First-principles data

- GaSn₂Sb (I4̄2d), (110) face, 9.0 Å film: DFT-r2SCAN surface energy 0.63 J/m2
- SrZn₃Ga (I4mm), neutral O at an interstitial site, 25-atom cell, from the pure elements: mBEEF (remark: doubtful: it includes the strain energy of another functional's geometry) formation energy -3.06 eV
- Th₂Al₂C₃ (Pnnm): r2SCAN+SOC density of states within about 0.4 eV of the Fermi level 0.140 states/eV per atom
- CaFeTaO₅ (C2/c), neutral antisite Fe on the Ca sublattice, 32-atom cell: DFT-PBEsol computed gap between filled and empty levels 0.258 eV
- ordered Cu₂Sn₀.₅Ge₀.₅Te₃ (Cm): PET-MAD-S 1.6 (machine-learned potential) volume 27.8 Å³/atom
- LaY₁₄Zr (P4/mmm), neutral antisite La on the Y sublattice (site 4 of 5), 32-atom cell: DFT-HSE06 density of states within about 0.4 eV of the Fermi level 1.328 states/eV per atom
- ScGaAl₄N₆ (P3m1): DFT-HSE06 computed widest gap near the Fermi level 4.043 eV, computed gap between filled and empty levels 4.043 eV
- YbCeSe₃ (Cmcm): PET-OMat-S (machine-learned potential) volume 26.6 Å³/atom [observed: volume 25.98 Å³/atom (diffraction)]
- PtCu₃ (I4/mmm), (100) face, 3.7 Å film: rev-vdW-DF2 (remark: doubtful) density of states within about 0.2 eV of the Fermi level 0.531 states/eV per atom
- Fe₆Al₂B (P6̄2m): DFT-r2SCAN formation energy -0.18 eV/atom
- ZnRe₂O₈ (P3̄m1), sheet, 2 layers: r2SCAN+D3(BJ) computed smallest direct gap 4.381 eV
- Heusler ZrPd₂In, (110) face, 6.9 Å film: DFT-HSE06 (remark: doubtful: it includes the strain energy of another functional's geometry) surface energy 1.43 J/m2
- U₃O₈ (Cmmm): SevenNet-l3i5 (machine-learned potential) volume 15.4 Å³/atom [observed: U3O8 (C222): volume 15.08 Å³/atom (diffraction)]
- Mg₃Au₁₂In (P4/mmm), neutral Au vacancy (site 5 of 5), 32-atom cell: DFT-r2SCAN density of states within about 0.4 eV of the Fermi level 0.299 states/eV per atom
- Ta₄SnC₂P, (11-20) film, about 8 Å thick (on the ordered crystal's own axes), with Al for the outermost Sn: DFT-HSE06 computed band gap 0.00 eV
- AlB2-type ZrB₂ (P6/mmm): DFT-r2SCAN density of states within about 0.4 eV of the Fermi level 0.104 states/eV per atom